Simulation summary

formula & symmetry & case & measured & theory & remark & net magnetic moment μ [μB per atom] \\
\hline
TiCo2In & Fm-3m & - & - & WC & - & 0.26 \\
TaIrCoAl & R3m & - & - & r2SCAN meta-GGA & - & 0.00 \\
CoNbO3 & R-3 & - & - & BLYP & not the ground state & 0.40 \\
TiMnTe4 & P-3m1 & at 1.5 GPa & - & r2SCAN meta-GGA & - & 0.51 \\
EuIr3B2 & P6/mmm & - & - & r2SCAN meta-GGA & - & 1.13 \\
YCo4Ga & F-43m & - & YCo4Ga (alloy, P6/mmm): saturation moment per atom 0.7167 μB (4 K, magnetisation to 9 T) & DFT (PBEsol) & - & 0.67 \\
Cs2MoF5 & P4/mmm & - & - & r2SCAN+D3(BJ)-ATM & not the ground state & 0.38 \\
Ru2Cu & P-6m2 & - & - & rSCAN & - & 0.16 \\